Simulation summary

compound & symmetry & system & method & computed band gap [eV] & experiment \\
\hline
Cs3Sc2AlSb3H3 & R3 & - & HSE06 & 2.21 & - \\
B5PAsSb3 & R3m & +0.75% biaxial strain in the (10-10) plane & optB86b-vdW & 0.45 & - \\
scheelite ZrGeO$_{4}$ & - & +1.5% biaxial strain parallel to (001) & HSE06 & 5.57 & - \\
Sn$_{2}$Mn$_{2}$Ba & I4/mmm & - & SCAN+rVV10 & 0.00 & - \\
LaAgGa2Al & Imm2 & - & HISS+SOC & 0.00 & - \\
BeLiSb & P4/nmm & - & HSE06 & 0.00 & - \\
zinc-blende MgTe & - & - & HSE06 & 3.26 & band gap = 3.5 eV (quoted in the Experimental column of Table 1) \\
TaAgCl$_{6}$ & R$\bar{3}$ & - & RS-DDH+SOC & 4.07 & - \\